First-principles data

formula	space group	case	experiment	theory	remark	result
Ta4ZrFe5	P4/mmm	at 6 GPa	-	PET-OMat-S (machine-learned potential)	-	elastic stiffness c44 59.93 GPa; polycrystalline Poisson's ratio ν (Hill average) 0.364; polycrystalline longitudinal sound velocity 4.874 km/s; transverse sound velocity v<sub>t</sub> of the polycrystalline aggregate 2.257 km/s; θ<sub>D</sub> from the mean sound velocity 312.1 K
Mn<sub>2</sub>Fe<sub>4</sub>SiGe	P4/mmm	-	-	SevenNet-0 (machine-learned potential)	-	elastic stiffness c44 117.1 GPa; polycrystalline Poisson's ratio ν (Hill average) 0.360; polycrystalline longitudinal sound velocity 6.115 km/s; transverse sound velocity v<sub>t</sub> of the polycrystalline aggregate 2.861 km/s; θ<sub>D</sub> from the mean sound velocity 427.8 K
TaFeAs	P-62m	-	-	PET-OMat-S (machine-learned potential)	-	elastic stiffness c44 86.40 GPa; polycrystalline Poisson's ratio ν (Hill average) 0.338; polycrystalline longitudinal sound velocity 4.944 km/s; transverse sound velocity v<sub>t</sub> of the polycrystalline aggregate 2.448 km/s; θ<sub>D</sub> from the mean sound velocity 338.9 K
Sc<sub>2</sub>RuAu	Fm-3m	-	-	optB86b-vdW	-	elastic stiffness c44 54.69 GPa; polycrystalline Poisson's ratio ν (Hill average) 0.384; polycrystalline longitudinal sound velocity 4.444 km/s; transverse sound velocity v<sub>t</sub> of the polycrystalline aggregate 1.928 km/s; θ<sub>D</sub> from the mean sound velocity 249.5 K
Li<sub>3</sub>NbO<sub>4</sub> (trilithium niobate)	I-42m	-	-	PET-OMat-S (machine-learned potential)	-	elastic stiffness c44 45.34 GPa; polycrystalline Poisson's ratio ν (Hill average) 0.261; polycrystalline longitudinal sound velocity 5.782 km/s; transverse sound velocity v<sub>t</sub> of the polycrystalline aggregate 3.289 km/s; θ<sub>D</sub> from the mean sound velocity 477.7 K
BAl<sub>2</sub>P<sub>2</sub>As	P3m1	-	-	PET-MAD-S 1.6 (machine-learned potential)	-	elastic stiffness c44 49.87 GPa; polycrystalline Poisson's ratio ν (Hill average) 0.234; H<sub>V</sub> (empirical estimate) 8.955 GPa; polycrystalline longitudinal sound velocity 7.496 km/s; transverse sound velocity v<sub>t</sub> of the polycrystalline aggregate 4.418 km/s; θ<sub>D</sub> from the mean sound velocity 552.4 K
MnNi<sub>2</sub>Ga<sub>3</sub>	P4/mmm	-	-	MACE-MPA-0 (machine-learned potential)	not the ground state	elastic stiffness c44 74.55 GPa; largest normal-mode wavenumber at the simulation cell's Brillouin-zone center 205.6 1/cm; polycrystalline Poisson's ratio ν (Hill average) 0.376; polycrystalline longitudinal sound velocity 4.519 km/s; transverse sound velocity v<sub>t</sub> of the polycrystalline aggregate 2.014 km/s; θ<sub>D</sub> from the mean sound velocity 288.6 K
WPd<sub>2</sub>Au	R-3m	-	-	HSE06	-	elastic stiffness c44 48.58 GPa
Cd5Mg3Se6Te2	R3m	-	-	PET-MAD-S 1.6 (machine-learned potential)	-	elastic stiffness c44 14.59 GPa; polycrystalline Poisson's ratio ν (Hill average) 0.340; polycrystalline longitudinal sound velocity 3.718 km/s; transverse sound velocity v<sub>t</sub> of the polycrystalline aggregate 1.830 km/s; θ<sub>D</sub> from the mean sound velocity 198.1 K
La<sub>5</sub>As<sub>4</sub>Bi	R-3m	-	-	SevenNet-l3i5 (machine-learned potential)	-	elastic stiffness c44 42.30 GPa; polycrystalline Poisson's ratio ν (Hill average) 0.298; polycrystalline longitudinal sound velocity 3.928 km/s; transverse sound velocity v<sub>t</sub> of the polycrystalline aggregate 2.106 km/s; θ<sub>D</sub> from the mean sound velocity 222.8 K
B<sub>2</sub>AsBi	R3m	keeping the B<sub>2</sub>AsSb lattice	-	PET-MAD-S 1.6 (machine-learned potential)	-	elastic stiffness c44 81.00 GPa; polycrystalline Poisson's ratio ν (Hill average) 0.233; polycrystalline longitudinal sound velocity 5.755 km/s; transverse sound velocity v<sub>t</sub> of the polycrystalline aggregate 3.393 km/s; θ<sub>D</sub> from the mean sound velocity 445.3 K
Pb<sub>3</sub>SnSeTe<sub>3</sub>	R3m	-	-	MACE-MPA-0 (machine-learned potential)	-	elastic stiffness c44 24.24 GPa; polycrystalline Poisson's ratio ν (Hill average) 0.282; polycrystalline longitudinal sound velocity 2.844 km/s; transverse sound velocity v<sub>t</sub> of the polycrystalline aggregate 1.568 km/s; θ<sub>D</sub> from the mean sound velocity 161.5 K
CoPd<sub>2</sub>Ni<sub>9</sub>	P4/mmm	-	-	EAM (force field)	-	elastic stiffness c44 98.53 GPa; polycrystalline Poisson's ratio ν (Hill average) 0.322; polycrystalline longitudinal sound velocity 5.197 km/s; transverse sound velocity v<sub>t</sub> of the polycrystalline aggregate 2.665 km/s; θ<sub>D</sub> from the mean sound velocity 391.8 K
Ti2Mn2VFeAl2	P-4m2	-	-	PET-OMat-S (machine-learned potential)	-	elastic stiffness c44 95.20 GPa; polycrystalline Poisson's ratio ν (Hill average) 0.272; polycrystalline longitudinal sound velocity 6.197 km/s; transverse sound velocity v<sub>t</sub> of the polycrystalline aggregate 3.468 km/s; θ<sub>D</sub> from the mean sound velocity 481.6 K
IrCu<sub>3</sub>Al<sub>6</sub>	P3m1	-	-	PET-OMat-S (machine-learned potential)	-	elastic stiffness c44 57.03 GPa; polycrystalline Poisson's ratio ν (Hill average) 0.269; polycrystalline longitudinal sound velocity 5.759 km/s; transverse sound velocity v<sub>t</sub> of the polycrystalline aggregate 3.236 km/s; θ<sub>D</sub> from the mean sound velocity 432.5 K
MgAl2P2	P63/mmc	-	-	r2SCAN	-	elastic stiffness c44 38.40 GPa; polycrystalline Poisson's ratio ν (Hill average) 0.236; polycrystalline longitudinal sound velocity 7.773 km/s; transverse sound velocity v<sub>t</sub> of the polycrystalline aggregate 4.567 km/s; θ<sub>D</sub> from the mean sound velocity 560.8 K
Ru<sub>3</sub>AgCu<sub>2</sub>	P3m1	-	-	MACE-MPA-0 (machine-learned potential)	-	elastic stiffness c44 56.39 GPa; polycrystalline Poisson's ratio ν (Hill average) 0.312; polycrystalline longitudinal sound velocity 5.138 km/s; transverse sound velocity v<sub>t</sub> of the polycrystalline aggregate 2.685 km/s; θ<sub>D</sub> from the mean sound velocity 371.5 K
Ti2MnRh2CuGa2	P-4m2	-	-	PET-OMat-S (machine-learned potential)	-	elastic stiffness c44 95.88 GPa; polycrystalline Poisson's ratio ν (Hill average) 0.317; polycrystalline longitudinal sound velocity 5.615 km/s; transverse sound velocity v<sub>t</sub> of the polycrystalline aggregate 2.909 km/s; θ<sub>D</sub> from the mean sound velocity 404.4 K
Rb	Im-3m	-	C44 = 1.64 GPa (single crystal, 298 K), Poisson's ratio = 0.352 (Voigt-Reuss-Hill average of measured elastic constants)	PBEsol	-	elastic stiffness c44 2.04 GPa; polycrystalline Poisson's ratio ν (Hill average) 0.357
PdGe<sub>4</sub>	P3<sub>1</sub>21	-	-	PET-OMat-S (machine-learned potential)	-	elastic stiffness c44 25.09 GPa; polycrystalline Poisson's ratio ν (Hill average) 0.379; polycrystalline longitudinal sound velocity 3.886 km/s; transverse sound velocity v<sub>t</sub> of the polycrystalline aggregate 1.717 km/s; θ<sub>D</sub> from the mean sound velocity 216.1 K
TiPtGe	P4/nmm	-	-	PET-OMAD-S (machine-learned potential)	-	elastic stiffness c44 42.04 GPa; polycrystalline Poisson's ratio ν (Hill average) 0.370; polycrystalline longitudinal sound velocity 4.447 km/s; transverse sound velocity v<sub>t</sub> of the polycrystalline aggregate 2.022 km/s; θ<sub>D</sub> from the mean sound velocity 257.9 K
Rh<sub>2</sub>CoIn	I4/mmm	-	-	SevenNet-l3i5 (machine-learned potential)	doubtful: it relaxed to a cell whose proportions differ from the given one's by over 8%	elastic stiffness c44 71.69 GPa; polycrystalline Poisson's ratio ν (Hill average) 0.420; polycrystalline longitudinal sound velocity 4.232 km/s; transverse sound velocity v<sub>t</sub> of the polycrystalline aggregate 1.569 km/s; θ<sub>D</sub> from the mean sound velocity 215.2 K
Rb<sub>3</sub>TeO<sub>3</sub>F<sub>3</sub>	R3	keeping the Cs<sub>3</sub>TeO<sub>3</sub>F<sub>3</sub> lattice	-	SevenNet-l3i5 (machine-learned potential)	-	elastic stiffness c44 9.56 GPa; polycrystalline Poisson's ratio ν (Hill average) 0.250; polycrystalline longitudinal sound velocity 2.655 km/s; transverse sound velocity v<sub>t</sub> of the polycrystalline aggregate 1.534 km/s; θ<sub>D</sub> from the mean sound velocity 179.6 K
Hf<sub>3</sub>Ti<sub>3</sub>CN<sub>2</sub>	P31m	-	-	PET-OMat-S (machine-learned potential)	doubtful: the cell is unstable against strain in DFT	elastic stiffness c44 38.11 GPa; polycrystalline Poisson's ratio ν (Hill average) 0.303; polycrystalline longitudinal sound velocity 5.107 km/s; transverse sound velocity v<sub>t</sub> of the polycrystalline aggregate 2.714 km/s; θ<sub>D</sub> from the mean sound velocity 371.5 K
Co<sub>2</sub>Pd<sub>3</sub>Ni<sub>2</sub>	R3m	-	-	EAM (force field)	-	elastic stiffness c44 53.35 GPa; polycrystalline Poisson's ratio ν (Hill average) 0.345; polycrystalline longitudinal sound velocity 4.926 km/s; transverse sound velocity v<sub>t</sub> of the polycrystalline aggregate 2.396 km/s; θ<sub>D</sub> from the mean sound velocity 341.8 K
IrSi<sub>2</sub>	Fm-3m	-	-	r2SCAN	-	elastic stiffness c44 39.13 GPa; polycrystalline Poisson's ratio ν (Hill average) 0.438; polycrystalline longitudinal sound velocity 5.090 km/s; transverse sound velocity v<sub>t</sub> of the polycrystalline aggregate 1.694 km/s; θ<sub>D</sub> from the mean sound velocity 231.3 K
Nb<sub>7</sub>Ge	I4/mmm	-	-	PET-OMat-S (machine-learned potential)	-	elastic stiffness c44 28.57 GPa; polycrystalline Poisson's ratio ν (Hill average) 0.408; polycrystalline longitudinal sound velocity 4.865 km/s; transverse sound velocity v<sub>t</sub> of the polycrystalline aggregate 1.920 km/s; θ<sub>D</sub> from the mean sound velocity 247.1 K
CaTl<sub>2</sub>Se<sub>2</sub>O<sub>8</sub>	R-3m	-	-	r2SCAN	doubtful: the cell is unstable against strain in DFT	elastic stiffness c44 9.99 GPa; polycrystalline Poisson's ratio ν (Hill average) 0.398; polycrystalline longitudinal sound velocity 2.751 km/s; transverse sound velocity v<sub>t</sub> of the polycrystalline aggregate 1.132 km/s; θ<sub>D</sub> from the mean sound velocity 151.9 K
Zr<sub>3</sub>Co<sub>2</sub>PdAl<sub>3</sub>	P-62m	-	-	PET-OMat-S (machine-learned potential)	-	elastic stiffness c44 88.75 GPa; polycrystalline Poisson's ratio ν (Hill average) 0.299; polycrystalline longitudinal sound velocity 5.789 km/s; transverse sound velocity v<sub>t</sub> of the polycrystalline aggregate 3.099 km/s; θ<sub>D</sub> from the mean sound velocity 404.8 K
NiAs-type PtSn	P63/mmc	-	-	PET-OMat-S (machine-learned potential)	-	elastic stiffness c44 51.30 GPa; polycrystalline Poisson's ratio ν (Hill average) 0.355; polycrystalline longitudinal sound velocity 3.716 km/s; transverse sound velocity v<sub>t</sub> of the polycrystalline aggregate 1.763 km/s; θ<sub>D</sub> from the mean sound velocity 214.8 K
TiCr5Tl2	P-4m2	-	-	PET-OMat-S (machine-learned potential)	-	elastic stiffness c44 33.87 GPa; polycrystalline Poisson's ratio ν (Hill average) 0.293; polycrystalline longitudinal sound velocity 3.597 km/s; transverse sound velocity v<sub>t</sub> of the polycrystalline aggregate 1.945 km/s; θ<sub>D</sub> from the mean sound velocity 260.8 K
MgCdZnSe<sub>3</sub>	P6<sub>3</sub>mc	-	-	MACE-MPA-0 (machine-learned potential)	-	elastic stiffness c44 14.77 GPa; polycrystalline Poisson's ratio ν (Hill average) 0.330; polycrystalline longitudinal sound velocity 3.921 km/s; transverse sound velocity v<sub>t</sub> of the polycrystalline aggregate 1.977 km/s; θ<sub>D</sub> from the mean sound velocity 219.8 K